First-principles data

crystal & symmetry & functional & remark & theoretical electronic band gap [eV] & measured \\
\hline
Na6Be3B4O12 & R3c, #161 & HSE06 & - & 4.88 & - \\
cadmium polonide & F-43m, #216 & HSE06 & without spin-orbit coupling & 0.18 & - \\
SbSi3Te6 & R-3, #148 & HSE06+D3 & - & 1.05 & - \\
Si2TeS3 & P21 & r²SCAN+rVV10 & - & 2.46 & - \\
barium metasilicate & P-1, #2 & DD-r²SCANH with spin-orbit coupling & - & 7.88 & - \\
Ge3SiS8 & P-4, #81 & DD-RSH-CAM with spin-orbit coupling & - & 3.98 & - \\
V2ZrCrO6 & R3, #146 & HSE06 & - & 1.15 & - \\
TaAcO4 & Pnma, #62 & r2SCAN & - & 3.67 & - \\
W2NaSbO8 & P1, #1 & HSE06 & - & 3.86 & - \\
Mo2WGaLiO8 & Cmc21, #36 & HSE06 & - & 2.97 & - \\
alpha-lithium pentaferrite & - & r2SCAN & - & 1.12 & Li0.5Fe2.5O4 (alloy, spinel): optical gap 2.4 eV (absorption edge, (111) epitaxial film on Al2O3 (0001)) \\
NH4F & P63mc & HSE06 & - & 7.77 & - \\
SnPbCs4Ge2 & I-4, #82 & HSE06 & - & 1.26 & - \\
AlMo(BO3)2 & R-3 & r²SCAN+U & - & 4.31 & - \\
Cd2MgPI3 & Pm, #6 & r²SCAN+rVV10 & - & 1.99 & - \\
AlYLa2Te6 & Cmc21, #36 & HSE06 & - & 1.72 & - \\
La2CuSbSe5 & Pnma & HSE06 & - & 1.14 & - \\
V2O5P & I41/amd, #141 & HSE06 & - & 0.00 & V2O5P (C2/c): band gap 0.48 eV (thermal activation of resistivity) \\
TaAl2Dy4LiO12 & P-1, #2 & HSE06 & 4f levels left out & 5.61 & - \\
VCrGaO4F & C2/m, #12 & r²SCAN+U & - & 1.54 & - \\
β1-trinickel silicide & - & r2SCAN & - & 0.00 & band gap 0 eV (metallic, no gap) \\
WC-type osmium monoboride & - & r2SCAN & - & 0.00 & - \\
Co3Ga3O8 & R-3m & HSE06 & - & 3.19 & - \\
Sn8Ge3Si & P-4 & HSE06 & - & 0.89 & - \\